Computed values

formula  space group  system  theory  remark  result  experiment
MoCr3Al2C2  P3m1  (10-10) plane strained biaxially by +1%, remaining dimensions unchanged  PET-OMat-S (machine-learned potential)  -  elastic strain energy 2.955 meV per atom; mean in-plane normal stress in the tension-positive convention 3.949 GPa  -
Li2InAlS2TeSe  P1  -  PBEsol  doubtful: the result may have an error that comes from the set-up or the analysis  average Li-site bond length (first coordination sphere) 2.502 Å  -
PtCo2Ni2Al5  R3m  -  PBEsol  -  crystallographic density Dx 7.740 g/cm^3; average nearest-neighbour interatomic distance 2.448 Å; a 4.087 Å; unit cell dimension c 25.14 Å; ⟨dNN⟩ (Pt site, 8-fold coordination) 2.554 Å  -
Eu3SnSeTe3  R3m  -  r2SCAN  -  mean atomic volume 33 Å^3/atom  -
Cs2AgAuCl5F  Fmm2  -  BEEF-vdW  -  computed smallest direct gap 1.229 eV  -
CuAg3Cd2Ge2S4Se4  C2  -  r2SCAN  -  computed bandgap energy 0.4 eV  -
Ag3NbS2Se2  Cmm2  -  vdW-DF-C09  -  mean atomic volume 27 Å^3/atom  -
Zr3Ti3N  P1  pressurized to 6 GPa  r2SCAN  -  largest Zr–ligand distance in the first coordination shell 2.236 Å; volume change -4.506 %  -
Cs2Na2HfS4  C222  -  MN15-L  -  electron band mass 0.57 m0  -
CaSn4Se5  R-3m  +2.4% shear strain between [0001] and [11-20]  HSE06  -  computed smallest direct gap 0.219 eV; elastic strain energy 1.910 meV per atom; shear component of the stress tensor 1.093 GPa  -
LuAsO3  R3m  -  r2SCAN  -  elastic tensor component C33 75.85 GPa; elastic tensor component C44 21.65 GPa; Poisson's ratio νH in the Hill approximation 0.360; speed of sound (longitudinal, polycrystalline) 4.412 km/s; polycrystalline shear wave velocity 2.064 km/s; Debye characteristic temperature from elastic data 272.0 K  -
BaS6  C2/c  -  HSE06  -  computed smallest direct gap 1.824 eV  -
MgHgPb2As4  I-4  -  WC  -  wavenumber of the lowest-lying optical phonon at the Brillouin zone centre (negative if imaginary) 26.63 cm⁻¹  -
CoPd3Ge2Si2  P4mm  -  PBEsol  -  ΔEf -0.5 eV atom⁻¹  -
NbNi2Sn  Fm-3m  -  r2SCAN  -  elastic tensor component C44 83.26 GPa; Poisson's ratio νH in the Hill approximation 0.380; speed of sound (longitudinal, polycrystalline) 5.199 km/s; polycrystalline shear wave velocity 2.289 km/s; Debye characteristic temperature from elastic data 315.3 K  Debye temperature 208 K (calorimetric, low-temperature specific heat)
Ti3InO  Cmcm  -  PET-MAD-S 1.6 (machine-learned potential)  -  mean atomic volume 15 Å^3/atom  -
Sc4TaCd5  P4/mmm  -  HSE06  -  mean atomic volume 21 Å^3/atom  -
BaPdAs  P-6m2  -  r2SCAN  -  mean atomic volume 26 Å^3/atom  -
Nb7Ru  Im-3m  +4.5% uniaxial strain along [001], other dimensions held  r²SCAN+SOC  -  density of states within about 0.2 eV of the Fermi energy 1.109 states/eV per atom; elastic strain energy 29.64 meV per atom; uniaxial tensile stress (negative in compression) 11.75 GPa  -
AgZn2GaTe4  I-42m  -  SevenNet-0 (machine-learned potential)  -  mean atomic volume 31 Å^3/atom  -
lead orthogermanate  I4/mmm  -  BEEF-vdW  -  mean atomic volume 14 Å^3/atom  -
Si2SbTe2Se  Pm  -  rVV10  without LO-TO splitting  maximum zone-center phonon frequency (no LO-TO splitting) 292 cm⁻¹  -
TaMoCo  I4mm  -  LDA  -  total magnetic moment per atom 0.3 μB/atom  -
V5Se4  I4/m  -  BEEF-vdW  doubtful: it includes the strain energy of another functional's geometry  ΔEf -0.6 eV atom⁻¹  -
VSn4S6Se4  P3m1  -  rVV10  -  ΔEf -0.5 eV atom⁻¹  -
ordered InTe0.5S0.5  Ima2  -  rev-vdW-DF2  -  mean atomic volume 30 Å^3/atom  -
Ta4Cu5  I4/mmm  -  r2SCAN  -  crystallographic density Dx 13.00 g/cm^3; average nearest-neighbour interatomic distance 2.668 Å; a 8.707 Å; unit cell dimension c 3.509 Å; ⟨dNN⟩ (Cu site, 12-fold coordination) 2.753 Å  -
Ge7Se6Te  C2/m  pressurized to 3 GPa  r2SCAN  -  a 17.22 Å; b-axis length 3.954 Å; unit cell dimension c 9.662 Å; crystallographic density Dx 6.044 g/cm^3; average nearest-neighbour interatomic distance 2.757 Å; minimum first-shell distance around Se 2.734 Å  -
SrBiFeNbO6  R3  (0001) plane strained biaxially by -2.25%, remaining dimensions unchanged  PBEsol+DMFT  -  largest persistent d-electron local moment in the paramagnet 3.801 μB; largest instantaneous d-shell magnetic moment 3.832 μB  -
Cs2LiCrH6  P-3m1  keeping the Rb2LiCrH6 lattice  LDA  -  computed bandgap energy 2.0 eV  -
Cr3C2  Cmcm  -1.2% uniaxial strain along [010]  HSE12  -  computed bandgap energy 0.0 eV  unstrained Cr3C2 (Pnma): band gap 0 eV (metallic, no gap)
tetragonal urea (CH4N2O)  -  -  rVV10  -  mean atomic volume 9 Å^3/atom  volume 9.17 Å³/atom (148 K, diffraction)